crystal; symmetry; system; method; remark; result; lab value
monoclinic Sr2GeO4; P2_1/m; at 2 GPa; DFT (r2SCAN); -; "a-axis length 5.671 Å; lattice parameter b 5.756 Å; c-axis lattice parameter 6.934 Å; ρ_calc 4.858 g/cm3; nearest-neighbor distance averaged over all atoms 1.957 Å; d_min(O–first shell) 1.750 Å"; -
Nb2VRh; P4/mmm; +4.5% biaxial strain in the (001) plane; DFT (r2SCAN); -; "a-axis length 3.298 Å; c-axis lattice parameter 6.061 Å; ρ_calc 8.557 g/cm3; nearest-neighbor distance averaged over all atoms 2.773 Å; d_min(V–first shell) 2.765 Å; maximum first-shell V–neighbour separation r_max 2.765 Å"; -
tetragonal In3GaAs4; P-4m2; -; DFT (r2SCAN); -; "a-axis length 4.237 Å; c-axis lattice parameter 12.03 Å; ρ_calc 5.490 g/cm3; nearest-neighbor distance averaged over all atoms 2.582 Å; d_min(As–first shell) 2.504 Å; maximum first-shell As–neighbour separation r_max 2.635 Å"; -
cubic ZrRu2Si; Fm-3m; at 1.5 GPa; DFT (r2SCAN); -; "a-axis length 6.167 Å; ρ_calc 9.101 g/cm3; nearest-neighbor distance averaged over all atoms 2.671 Å; d_min(Ru–first shell) 2.671 Å; maximum first-shell Ru–neighbour separation r_max 2.671 Å; dilatation ΔV/V -0.620 %"; -
triclinic Zr3CuAu2Ga3Sn3; P-1; under biaxial strain of -1% in the (010) plane; DFT (r2SCAN); -; "a-axis length 5.777 Å; lattice parameter b 6.073 Å; c-axis lattice parameter 7.235 Å; ρ_calc 9.621 g/cm3; nearest-neighbor distance averaged over all atoms 2.857 Å; d_min(Au–first shell) 2.876 Å"; -
rock-salt InP; -; -; DFT (r2SCAN); -; "a-axis length 5.497 Å; ρ_calc 5.829 g/cm3; nearest-neighbor distance averaged over all atoms 2.749 Å; average distance d_avg from P to the 6 nearest atoms 2.749 Å"; InP (cubic, F-43m): density 4.79 g/cm³
low cristobalite (SiO2); -; -; DFT-PBEsol; -; "a-axis length 5.047 Å; c-axis lattice parameter 7.038 Å; ρ_calc 2.226 g/cm3; nearest-neighbor distance averaged over all atoms 1.620 Å"; a = 4.979 Å (cristobalite (tetragonal)), density 2.26 g/cm³ (cristobalite, X-ray density, phase in fly ash sintered at 1200 C, X-ray diffraction)
tetragonal ScAgCr2O8; I-4m2; at 7.5 GPa; hybrid DFT (HSE06); -; "a-axis length 6.859 Å; c-axis lattice parameter 5.980 Å; ρ_calc 4.542 g/cm3; nearest-neighbor distance averaged over all atoms 1.719 Å; d_min(Ag–first shell) 2.241 Å; maximum first-shell Ag–neighbour separation r_max 2.498 Å"; -
rhombohedral Sc2SeTe2; R-3m; -; r2SCAN+rVV10; -; "a-axis length 3.995 Å; c-axis lattice parameter 29.79 Å; ρ_calc 5.130 g/cm3; nearest-neighbor distance averaged over all atoms 2.826 Å; d_min(Sc–first shell) 2.817 Å; maximum first-shell Sc–neighbour separation r_max 2.865 Å"; -
stannite-type CuMn2InSe4; I-42m; -1.5% biaxial strain in the (001) plane; hybrid DFT (HSE06); -; "a-axis length 5.779 Å; c-axis lattice parameter 12.00 Å; ρ_calc 5.006 g/cm3; nearest-neighbor distance averaged over all atoms 2.494 Å; d_min(Mn–first shell) 2.548 Å; maximum first-shell Mn–neighbour separation r_max 2.548 Å"; unstrained CuMn2InSe4 (I-42m): a = 5.811, c = 11.574 Å (powder X-ray diffraction)
orthorhombic VFeRhPt; Pmmm; -; DFT (r2SCAN); doubtful; "a-axis length 3.693 Å; lattice parameter b 3.814 Å; c-axis lattice parameter 3.882 Å; ρ_calc 12.29 g/cm3; nearest-neighbor distance averaged over all atoms 2.655 Å; d_min(Rh–first shell) 2.655 Å"; -
tetragonal Rb2MnSnS4; I-42m; -; hybrid DFT (HSE06); -; "a-axis length 8.122 Å; c-axis lattice parameter 6.693 Å; ρ_calc 3.557 g/cm3; nearest-neighbor distance averaged over all atoms 2.655 Å"; -
Re2CoSn3; Cmmm; -; DFT (r2SCAN); -; "a-axis length 5.284 Å; lattice parameter b 9.738 Å; c-axis lattice parameter 4.478 Å; ρ_calc 11.35 g/cm3; nearest-neighbor distance averaged over all atoms 2.659 Å; average distance d_avg from Co to the 10 nearest atoms 2.713 Å"; -
diamond cubic Sn; -; -; DFT (r2SCAN); -; "a-axis length 6.568 Å; ρ_calc 5.564 g/cm3; nearest-neighbor distance averaged over all atoms 2.844 Å; d_min(Sn–first shell) 2.844 Å; maximum first-shell Sn–neighbour separation r_max 2.844 Å"; a = 6.47 Å (α, gray, diamond cubic, 291 K), density 5.75 g/cm³ (gray tin)
monoclinic AlB5P5As; Pm; +2% uniaxial strain parallel to [010]; DFT (r2SCAN); -; "a-axis length 5.821 Å; lattice parameter b 3.389 Å; c-axis lattice parameter 8.248 Å; ρ_calc 3.171 g/cm3; nearest-neighbor distance averaged over all atoms 2.020 Å; d_min(P–first shell) 1.966 Å"; -
ZnNbF6; P312; +0.8% biaxial strain in the (0001) plane; DFT (r2SCAN); -; "a-axis length 4.998 Å; c-axis lattice parameter 4.767 Å; ρ_calc 4.385 g/cm3; nearest-neighbor distance averaged over all atoms 1.991 Å; d_min(Nb–first shell) 1.986 Å; maximum first-shell Nb–neighbour separation r_max 1.986 Å"; -
orthorhombic YSc2GaN4; Cmmm; -; DFT (r2SCAN); -; "a-axis length 6.338 Å; lattice parameter b 9.279 Å; c-axis lattice parameter 3.205 Å; ρ_calc 5.366 g/cm3; nearest-neighbor distance averaged over all atoms 2.231 Å; d_min(Ga–first shell) 2.167 Å"; -
orthorhombic TiW; Amm2; -; DFT (r2SCAN); -; "a-axis length 4.472 Å; lattice parameter b 6.388 Å; c-axis lattice parameter 9.001 Å; ρ_calc 11.97 g/cm3; nearest-neighbor distance averaged over all atoms 2.717 Å"; -
hexagonal YFI2; P6_3/mmc; under biaxial strain of -1.5% in the (11-20) plane; HSE06+D3; -; "a-axis length 4.036 Å; c-axis lattice parameter 15.71 Å; ρ_calc 5.359 g/cm3; nearest-neighbor distance averaged over all atoms 2.734 Å; d_min(F–first shell) 2.312 Å; maximum first-shell F–neighbour separation r_max 2.359 Å"; -
anhydrous copper nitroprusside (FeCuC5N6O); -; under biaxial strain of +1.2% in the (001) plane; hybrid DFT (HSE06); -; "a-axis length 7.188 Å; c-axis lattice parameter 10.99 Å; ρ_calc 1.635 g/cm3; nearest-neighbor distance averaged over all atoms 1.242 Å; maximum first-shell N–neighbour separation r_max 1.152 Å; (001) out-of-plane strain -0.342 %"; -
tetragonal AlBAs2; P-4m2; under biaxial strain of +0.75% in the (001) plane; hybrid DFT (HSE06); -; "a-axis length 3.680 Å; c-axis lattice parameter 10.71 Å; ρ_calc 4.296 g/cm3; nearest-neighbor distance averaged over all atoms 2.248 Å; d_min(B–first shell) 2.164 Å; maximum first-shell B–neighbour separation r_max 2.164 Å"; -
MgRuO4; Pnc2; -; DFT (r2SCAN); -; "a-axis length 5.031 Å; lattice parameter b 4.495 Å; c-axis lattice parameter 5.566 Å; ρ_calc 4.997 g/cm3; nearest-neighbor distance averaged over all atoms 1.877 Å"; -
trigonal Mg3ZnO4; P3m1; +2% uniaxial strain parallel to [0001]; DFT (r2SCAN); -; "a-axis length 3.223 Å; c-axis lattice parameter 10.62 Å; ρ_calc 3.517 g/cm3; nearest-neighbor distance averaged over all atoms 1.975 Å; d_min(O–first shell) 1.965 Å; maximum first-shell O–neighbour separation r_max 1.996 Å"; -
monoclinic Sc2S3; C2/m; -; DFT (r2SCAN); -; "a-axis length 6.408 Å; lattice parameter b 11.08 Å; c-axis lattice parameter 6.375 Å; ρ_calc 2.897 g/cm3; nearest-neighbor distance averaged over all atoms 2.561 Å; angle β between the conventional lattice vectors a and c 109.6 degrees"; Sc2S3 (orthorhombic, Fddd): density 2.91 g/cm³ (298 K)